Computed values

compound; space group; case; functional; remark; result; experiment
Bi2Sb2S3TeSe2; Pm; -; PBE+D3; -; V/N 27.6 Å3/atom; -
W4S7Se; P3m1; neutral S vacancy (site 5 of 7), 48-atom cell, from the pure elements; DFT (LDA); doubtful: it includes the strain energy of another functional's geometry; defect formation energy 3.64 eV; -
Ag3In; P-3m1; neutral Ag vacancy (next to 9 Ag and 3 In), 36-atom cell, Ag-rich; DFT (r2SCAN); -; defect formation energy 0.72 eV; -
CoNiP2; Pmma; -; LAK; doubtful: it includes the strain energy of another functional's geometry; ΔH_f -0.22 eV per atom; -
CoNiF4; Cmmm; neutral Co-on-Ni antisite, 24-atom cell; DFT (PBE); -; computed widest band gap in the vicinity of the Fermi level 0.548 eV; -
gamma-gallium selenide; R3m; -; PBE+D3; -; "computed widest band gap in the vicinity of the Fermi level 0.735 eV; computed energy gap between occupied and unoccupied states 0.735 eV"; band gap = 2.0 eV
γ''-iron mononitride (110) surface; -; 6.0 Å film; PET-OMat-S (machine-learned potential); -; surface energy σ 1.38 J m⁻²; -
InGa2Al3As4P2; P1; -; PET-OMAD-S (machine-learned potential); -; "shear modulus (VRH average) 35.43 GPa; Hill-averaged Young's modulus 90.59 GPa; frequency of the highest optical mode at Γ in the computed cell 422.6 1/cm; alloy formation enthalpy from the P1 parent compounds InGa2Al3As6 and InGa2Al3P6 7.518 meV per atom; ν_H 0.278; hardness (Vickers, empirical estimate) 5.351 GPa"; -
Sn3SSeTe (11-20) surface; P3m1; 4.2 Å film; DFT (PBEsol); -; IP 4.79 eV; -
Zr2RuFeSe2 (11-20) surface; R3m; 4.2 Å film; DFT (PBE); doubtful; electron affinity 3.34 eV; -
CoNi3Si8; Cmmm; Ni-site Li (site 1 of 2), 1 in 6; revPBE; doubtful: it includes the strain energy of another functional's geometry; substitution energy 2.48 eV; -
Ni2Cu3; -; (001) film, about 12 Å thick ({110} on the underlying cubic axes), with Au for the outermost Cu; DFT (PBEsol); -; "⟨d_NN⟩ 2.469 Å; out-of-plane distance between the outermost atoms 11.60 Å; minimum distance d_min from a substitution site to any atom in the rest of the slab 2.618 Å"; -
Mo2Se3Te; P3m1; Se-site As (site 1 of 3), under -3% of biaxial strain in the (0001) plane, 1 in 12; PET-MAD-S 1.6+D3(BJ) (machine-learned potential); -; substitution energy 0.88 eV; -
Pt3S2Se4; P-3m1; Pt-site Rh (next to 6 Se), 1 in 12; PBE+D3(BJ); -; "length of lattice vector a 3.702 Å; unit-cell parameter c 14.28 Å; mean dopant-site bond length (CN = 6) 2.477 Å; per-atom volume change ΔV/V_0 -0.659 %"; -
Ag2CuSn; P21/m; (100) surface, 14.6 Å film; r²SCAN+SOC; -; work function Φ 4.38 eV; -
YInGa2O6; R3; neutral Y on the In site, 40-atom cell; DFT (PBE); -; "average outward relaxation of the first-neighbor shell around the defect 0.042 Å; maximum host-atom displacement Δr_max 0.073 Å"; -
Ge2Sb2Se2Te3; Cm; -; DFT (LDA); -; ΔH_f -0.11 eV per atom; -
MnBi2Te4; R-3m; neutral Bi-on-Te antisite (next to 3 Bi), 28-atom cell, from the pure elements; DFT (LDA); doubtful: it includes the strain energy of another functional's geometry; defect formation energy 0.47 eV; -
indium monotelluride; P6_3/mmc; nanosheet, 3 layers; PBE+D3(BJ); -; IP 4.89 eV; -
TaNbN2; Pmm2; (010) surface, 13.2 Å film; PET-OMat-S (machine-learned potential); -; surface energy σ 2.64 J m⁻²; -
Cs4IrPtF12; P-3m1; neutral Cs vacancy (site 2 of 2), 36-atom cell; r²SCANh; -; "computed widest band gap in the vicinity of the Fermi level 1.579 eV; computed energy gap between occupied and unoccupied states 0.000 eV; total magnetic moment per cell 3 μB; maximum atom-resolved spin moment 0.785 μB"; -
rutile TiO2; P42/mnm; (100) surface, 9.3 Å film; DFT (PBE); -; IP 7.67 eV; TiO2 (P42/mnm): ionisation energy = 7.36 eV (single crystal, (001) face, photoelectron spectroscopy)
InSbTe3; -; Te-site Bi (next to 3 In and 3 Sb) in a sheet, 1 in 12; DFT (r2SCAN); doubtful: it includes the strain energy of another functional's geometry; substitution energy 1.13 eV; -
TaV (100) surface; Cmmm; 6.4 Å film; DFT (PBE); -; surface energy σ 2.58 J m⁻²; -
PdNiTe4 (010) surface; C2/m; 4.0 Å film; DFT (PBE); -; surface energy σ 0.39 J m⁻²; -
ThAl3; P6_3/mmc; -; DFT (LDA); -; V/N 20.5 Å3/atom; -
Li2HCl (11-20) surface; R-3m; 5.0 Å film; HSE06@PBE; -; IP 5.82 eV; -
InAlO3; R32; -; vdW-DF-cx; -; ΔH_f -2.37 eV per atom; -
HfZr3O8; Pmm2; neutral Zr vacancy (site 1 of 2), 24-atom cell, from the pure elements; MACE-MPA-0 (machine-learned potential); -; defect formation energy 15.28 eV; -
Cs4RhCuC4 (11-20) surface; P-3m1; 5.6 Å film; DFT (PBEsol); -; computed band gap 0.63 eV; -
HfC; -; (001) film, about 9 Å thick, with Ta for the outermost Hf; DFT (PBE); -; N(E) within ~0.2 eV of E_F 0.188 states/eV per atom; -
Ga2TeS; P-6m2; neutral Ga interstitial, under +1.5% of biaxial strain in the (0001) plane (on the ordered crystal's own axes), 32-atom cell; PBE+D3; -; "computed widest band gap in the vicinity of the Fermi level 0.290 eV; computed energy gap between occupied and unoccupied states 0.000 eV"; -